{"formula": "ilmenite-type ZnGeO3", "sg": "R-3", "case": "Cr substituting for Zn, 1 in 8", "xc": "r2SCAN meta-GGA", "a-axis lattice constant [Å]": 4.975, "lattice constant c [Å]": 13.90, "mean distance between the dopant and its 3 nearest neighbours [Å]": 2.063, "relative change in volume per atom [%]": 0.693}
{"formula": "SrPt3", "sg": "R-3m, No. 166", "xc": "r2SCAN+D3(BJ)-ATM", "density of states within about 0.4 eV of the Fermi energy [states/eV per atom]": 0.538}
{"formula": "Sr3MgP", "sg": "Pm-3m, No. 221", "case": "As atom occupying a P lattice site, on 1 of 8 sublattice sites", "xc": "r2SCAN+SOC", "density of states within about 0.4 eV of the Fermi energy [states/eV per atom]": 0.810}
{"formula": "Cr8BC3", "sg": "P422, No. 89", "xc": "GGA-PBEsol", "density of states within about 0.4 eV of the Fermi energy [states/eV per atom]": 0.869, "mixing enthalpy with respect to I4/mcm Cr2B and I4/mcm Cr2C [meV/atom]": 2.553}
{"formula": "Sr8ZnBi5", "sg": "I-4", "case": "neutral Bi vacancy (site 1 of 2), 28-atom cell", "xc": "HSE06 hybrid DFT", "density of states within about 0.4 eV of the Fermi energy [states/eV per atom]": 0.454}
{"formula": "GdPd2SiGe", "sg": "Cmcm", "xc": "HSE06 hybrid DFT", "calculated electronic band gap [eV]": 0.00}
{"formula": "Pt2In3", "sg": "P-3m1, No. 164", "case": "Ga atom occupying a Pt lattice site, on 1 of 12 sublattice sites", "xc": "HSE06 hybrid DFT", "density of states within about 0.4 eV of the Fermi energy [states/eV per atom]": 0.201}
{"formula": "strontium indate", "sg": "Fd-3m, No. 227", "measured": "SrIn2O4 (Pnma): volume 13.10 Å³/atom (diffraction)", "xc": "HSE06 hybrid DFT", "atomic volume [Å³ per atom]": 15.1}